Computed values

- Zr2VSi2 (P4/mbm, No. 127), same cell size and shape as Nb2VSi2: r²SCAN+SOC computed band gap 0.00 eV
- AlB2-type chromium diboride (P6/mmm, No. 191), +1.5% biaxial strain parallel to (11-20): SOGGA atomic volume 7.5 Å³ per atom; vs measured: unstrained CrB2 (P6/mmm): volume = 7.82 Å³/atom (diffraction)
- Cu3AsTe2Se2 (C2, No. 5), +1% [001] uniaxial strain: GGA-PBEsol (remark: without LO-TO splitting) ω_max(Γ) 220 cm⁻¹
- ZrIrCuIn (F-43m, No. 216): HSE06 lowest optical phonon frequency at Γ (imaginary shown as negative) 84.26 cm⁻¹
- Rb4Li2BiSb (Amm2): SevenNet-0+D3(BJ) (machine-learned potential) transverse sound velocity vt of the polycrystalline aggregate 1.318 km/s, Debye temperature ΘD from the average sound velocity 128.9 K
- Zn4SSeTe2 (Cm, No. 8), uniaxial ε_[010] = +3%, ε⊥ = 0: HSE06 lowest optical phonon frequency at Γ (imaginary shown as negative) 52.66 cm⁻¹
- BiSbTe5 (Cm), -2% uniaxial strain along [010]: r²SCAN+rVV10+SOC computed minimum direct band gap 0.445 eV
- InAl3P3Bi (P3m1, No. 156): HSE06 atomic volume 24.3 Å³ per atom
- CoNiAgIr (Pmm2, No. 25): optB88-vdW magnetization M 0.66 Bohr magnetons per atom
- Ti3Zn2Ga (P4/mmm, No. 123): LAK electronic density of states near the Fermi level (within about 0.2 eV) 0.933 states/eV per atom
- anti-K2NiF4-type Ca4Bi2O, +6.75% [001]/[110] shear strain: HSE06 ⟨dNN⟩ 2.719 Å, minimum first-shell distance around Ca 2.370 Å, maximum first-shell Ca–neighbour separation r_max 2.698 Å
- TiNi5 (Cmmm): GGA-PBEsol atomic volume 11.0 Å³ per atom
- Sr2CoAuP (P4/mmm, No. 123): PET-OMat-S (machine-learned potential) elastic constant C44 1.24 GPa, Poisson's ratio (Hill) 0.353
- InNH2 (P3m1, No. 156): r²SCAN+D3(BJ) atomic volume 12.8 Å³ per atom
- TaPd2In (P4/mmm, No. 123): r²SCAN electronic density of states near the Fermi level (within about 0.2 eV) 0.630 states/eV per atom, average vF 5.122 10⁵ m/s, direction-averaged Drude plasma frequency 6.076 eV, ab-plane unscreened plasma frequency 6.250 eV, intraband plasma energy for polarisation parallel to the c axis 5.712 eV, ⟨ρλ⟩ (orientational average) 8.819 10⁻¹⁶ Ω m²
- barium carbonate (R3m, No. 160), -0.5% biaxial strain parallel to (0001): OFR2 atomic volume 14.5 Å³ per atom; vs measured: unstrained BaCO3 (Pnma): volume = 15.19 Å³/atom (diffraction)
- V5Mo3 (P4/mmm, No. 123): optB86b-vdW computed band gap 0.00 eV
- ZnCd2STe2 (I-4m2, No. 119): GGA-PBEsol (remark: without LO-TO splitting) ω_max(Γ) 245 cm⁻¹
- InGaS2Te (Cc, No. 9): r²SCAN ε(0) 10.9
- Y3N2 (R-3m, No. 166): r²SCAN+D3(BJ) length of lattice vector a 3.473 Å, lattice parameter c 26.25 Å, mass density 5.356 g/cm^3, ⟨dNN⟩ 2.390 Å
- SrLiSb (P-6m2, No. 187), same cell size and shape as SrLiBi: optB88-vdW (remark: without LO-TO splitting) ω_max(Γ) 342 cm⁻¹
- CsIrS2 (R-3m, No. 166): SOGGA (remark: without LO-TO splitting) ω_max(Γ) 341 cm⁻¹
- AuNiSn (P4/nmm, No. 129): MACE-MPA-0 (machine-learned potential) modulus of rigidity (Hill average) 15.86 GPa, Hill-averaged Young's modulus 45.09 GPa, elastic constant C11 118.2 GPa, elastic constant C12 69.94 GPa, elastic constant C13 83.12 GPa, elastic constant C33 175.8 GPa
- gallium sesquioxide (P6_3/mmc, No. 194): PET-OMAD-S (machine-learned potential) atomic volume 10.3 Å³ per atom; vs measured: Ga2O3 (C2/m): volume = 10.44 Å³/atom (273 K, diffraction)
- InGaAl2O6 (R3m, No. 160): GGA-PBEsol B0 202 GPa
- cubic SrF2 (Fm-3m), +4.5% shear strain between [001] and [110]: r²SCAN strain energy 3.381 meV per atom, shearing stress 1.492 GPa
- K2GaF5 (P4/mmm, No. 123): HSE06 computed band gap 7.92 eV
- Ca2Zr3O8 (C2/m, No. 12): r²SCAN+D3(BJ)-ATM (remark: doubtful: it includes the strain energy of another functional's geometry) enthalpy of formation -3.60 eV/atom
- TaNbAg (P4/nmm): r²SCAN phonon contribution to the basal-plane electrical resistivity at 300 K 21.06 micro-ohm cm, phonon-limited resistivity along the c axis at 300 K 21.90 micro-ohm cm, λe-ph 0.452, 300 K electron mean free path 6.592 nm
- Cu2In4SbPS4 (C222): r²SCAN lowest optical phonon frequency at Γ (imaginary shown as negative) 45.89 cm⁻¹
- NbAu4 (I4/m), -1.6% uniaxial strain along [001]: HSE06 computed band gap 0.00 eV
- Ta2Co (I4/mcm, No. 140), -2% biaxial strain parallel to (110): EAM (force field) (remark: without LO-TO splitting) ω_max(Γ) 327 cm⁻¹